YBCO (YBa2Cu3O7) by revPBE => calculated band gap 0.0 eV
Nb2AlLiO6 (Pmm2), pressurized to 6 GPa by r2SCAN => calculated band gap 0.0 eV
α-AlH3 by LDA => calculated band gap 2.1 eV; vs experiment: optical gap 3.72 eV (powder, UV-vis diffuse reflectance absorption edge)
ordered Hf0.75Zr0.25O2 (P-4m2), (100) plane strained biaxially by +1.6%, remaining dimensions unchanged by PBE0@PBE => calculated band gap 7.0 eV
FeSi-type RuSi (P213) by HSE06@PBE (remark: doubtful: the step to a band edge, which was taken from another method's bands, may not hold here) => calculated band gap 0.4 eV; vs experiment: band gap 0.26 eV (electrical transport)
YTeCl (P63mc), cell parameters taken from BiTeCl by GW (G₀W₀@PBEsol) => calculated band gap 2.6 eV
BaAl2ZrO6 (R32) by HSE06 => calculated band gap 4.5 eV
PbGeO2 (Cm) by HSE06@PBE => calculated band gap 2.4 eV